Computed values

Rb<sub>2</sub>CuAgZn<sub>2</sub>Se<sub>4</sub> (C2/m), uniaxially strained by -0.8% along [100] / HSE06 hybrid DFT / computed smallest direct gap 2.782 eV
Pb<sub>4</sub>S<sub>2</sub>SeTe (I-4m2) / HISS / computed smallest direct gap 0.592 eV / hole mass (harmonic mean over directions) 0.113 m_e
Cs<sub>2</sub>SeF<sub>4</sub>Cl<sub>2</sub> (I4/m) / HSE06 hybrid DFT / computed smallest direct gap 3.883 eV
CsIO<sub>3</sub> (R3m), at the lattice parameters of RbIO<sub>3</sub> / GGA-PBEsol / computed smallest direct gap 2.306 eV; vs experiment: unstrained CsIO3 (R3m): band gap 4.2 eV (powder)
wurtzite CdS / DFT-LDA / computed smallest direct gap 0.899 eV; vs experiment: band gap 2.42 eV (wurtzite, at Γ)
In<sub>3</sub>GaP<sub>3</sub>As (Cm) / DSH / computed smallest direct gap 1.204 eV
ZnSnF<sub>6</sub> (R-3) / HSE06 hybrid DFT / computed smallest direct gap 6.347 eV
ZrSnPtS<sub>6</sub> (P3m1), under +1.5% shear between [1-100] and [0001] / DD-r2SCANH / computed smallest direct gap 2.051 eV
Hg<sub>2</sub>Cd<sub>3</sub>S<sub>2</sub>Te<sub>3</sub> (Imm2) / HSE06 hybrid DFT / computed smallest direct gap 0.613 eV / hole mass (harmonic mean over directions) 0.184 m_e
CdHgZn2Te4 (Cm), +2% uniaxial strain along [100] / r2SCAN meta-GGA / computed smallest direct gap 0.755 eV
CdAl2GeN4 (I-42m) / LAK / computed smallest direct gap 3.003 eV
InAu<sub>2</sub>AsS<sub>4</sub> (P1), pressure: 4 GPa / HISS / computed smallest direct gap 1.678 eV